Computed values

orthorhombic barium calcium beryllium antimonide (BaCaBeSb<sub>2</sub>) [Cmc2<sub>1</sub>], P = 1 GPa by r2SCAN meta-GGA → unit-cell edge length a 4.532 Å, cell length b 17.86 Å, c-axis length 7.272 Å, crystal density 4.851 g/cm^3, nearest-neighbor distance averaged over all atoms 2.895 Å, d<sub>min</sub>(Be–first shell) 2.648 Å
monoclinic ScLaNa<sub>2</sub>SeS<sub>3</sub> [Pm], biaxial ε<sub>∥</sub> = +1%, (010) plane by r2SCAN meta-GGA → unit-cell edge length a 7.092 Å, cell length b 4.016 Å, c-axis length 7.162 Å, crystal density 3.507 g/cm^3, nearest-neighbor distance averaged over all atoms 2.764 Å, d<sub>min</sub>(Se–first shell) 2.780 Å
Na2CuSbS4 [I-42m] by HSE06 hybrid DFT → unit-cell edge length a 5.519 Å, c-axis length 12.98 Å, crystal density 3.021 g/cm^3, nearest-neighbor distance averaged over all atoms 2.451 Å
rhombohedral palladium tin sulfide (Pd<sub>3</sub>Sn<sub>2</sub>S<sub>2</sub>) [R-3m] by r2SCAN meta-GGA → unit-cell edge length a 5.938 Å, c-axis length 13.38 Å, crystal density 7.569 g/cm^3, nearest-neighbor distance averaged over all atoms 2.487 Å
monoclinic rubidium lithium cadmium oxide (RbLiCdO<sub>2</sub>) [C2/m], biaxial ε<sub>∥</sub> = +1%, (001) plane by r2SCAN meta-GGA → unit-cell edge length a 11.60 Å, cell length b 3.650 Å, c-axis length 7.905 Å, crystal density 4.790 g/cm^3, nearest-neighbor distance averaged over all atoms 2.214 Å, d<sub>min</sub>(Li–first shell) 1.987 Å
monoclinic tin phosphide (SnP) [C2/m] by r2SCAN+rVV10 → unit-cell edge length a 16.04 Å, cell length b 3.937 Å, c-axis length 9.755 Å, crystal density 4.884 g/cm^3, nearest-neighbor distance averaged over all atoms 2.549 Å, β (conventional cell) 97.47 deg; vs experiment: SnP (hexagonal): density 4.98 g/cm³ (298 K)
half-Heusler IrTiAs [F-43m] by HSE06 hybrid DFT → unit-cell edge length a 5.877 Å, crystal density 10.31 g/cm^3, nearest-neighbor distance averaged over all atoms 2.545 Å, d<sub>min</sub>(Ir–first shell) 2.545 Å, longest Ir bond length in the first coordination shell 2.545 Å
2H-SnS<sub>2</sub> [P-3m1], biaxial ε<sub>∥</sub> = -1.5%, (0001) plane by r2SCAN+D3(BJ) → unit-cell edge length a 3.603 Å, c-axis length 6.010 Å, crystal density 4.492 g/cm^3, nearest-neighbor distance averaged over all atoms 2.554 Å, d<sub>min</sub>(Sn–first shell) 2.554 Å, longest Sn bond length in the first coordination shell 2.554 Å; vs experiment: unstrained SnS2 (1T layered, P-3m1): a = 3.65, c = 5.9 Å; unstrained SnS2 (P-3m1): density 4.5 g/cm³ (288 to 298 K)